| crystal | space group | system | method | V/N [Å³/atom] | expt. |
|---|---|---|---|---|---|
| SrTaSbO$_{6}$ | No. 149 | - | PBE | 15 | - |
| Ag$_{2}$BiTaO$_{6}$ (silver bismuth tantalum oxide) | No. 148 | - | r²SCAN+rVV10 | 13 | - |
| BaLuInO4 | Pnma | - | r²SCAN+rVV10 | 14 | - |
| Ba$_{2}$Bi$_{2}$O$_{5}$ (barium bismuth oxide) | No. 55 | - | r²SCAN+rVV10 | 18 | - |
| Li$_{2}$RaBaH$_{6}$ (lithium radium barium hydride) | No. 123 | - | r2SCAN | 13 | - |
| InSnF7 | P21 | - | r²SCAN+rVV10 | 13 | - |
| K$_{2}$SrTa$_{2}$O$_{7}$ (potassium strontium tantalum oxide) | No. 139 | - | r2SCAN | 14 | volume = 14.42 Å³/atom (diffraction) |
| Ba2SrPt2 | R-3 | - | r2SCAN | 33 | - |
| TlCu27I28 | P3 | - | r²SCAN+rVV10 | 27 | - |
| LiDySe$_{2}$ (lithium dysprosium selenide) | No. 166 | - | r2SCAN | 23 | - |
| WAs (tungsten arsenide) | No. 129 | - | PBE | 16 | - |
| ThRu$_{2}$SiP | No. 123 | - | r2SCAN | 17 | - |
| Cu$_{2}$CdI$_{4}$ (copper cadmium iodide) | No. 121 | - | optB86b-vdW | 32 | - |
| SiB3CP3 | P3m1 | - | r2SCAN | 11 | - |
| BaSbO$_{2}$Cl | No. 63 | - | r²SCAN+rVV10 | 21 | volume = 20.63 Å³/atom (diffraction) |
| silver monoiodide | No. 194 | - | r²SCAN+rVV10 | 28 | AgI (P6mm): volume = 34.45 Å³/atom (diffraction) |
| CdSb$_{2}$O$_{6}$ | No. 136 | - | r²SCAN+rVV10 | 12 | - |
| Ni$_{3}$Cu$_{2}$Be$_{4}$Zn$_{2}$ intermetallic | No. 139 | - | r2SCAN | 10 | - |
| K$_{7}$Bi$_{9}$O$_{24}$ (potassium bismuth oxide) | No. 6 | spin-paired calculation | r2SCAN | 15 | - |
| HfZr2 | Cm | - | r2SCAN | 23 | - |
| ScRuSi (scandium ruthenium silicide) | No. 62 | - | PBEsol | 16 | - |
| ThIr$_{3}$Si$_{2}$ (thorium iridium silicide) | No. 191 | - | r²SCAN+rVV10 | 16 | - |
| K$_{3}$SbO$_{4}$ | No. 13 | - | r²SCAN+rVV10 | 16 | - |
| LaNi2Ge2 | I4/mmm | - | PBEsol | 17 | - |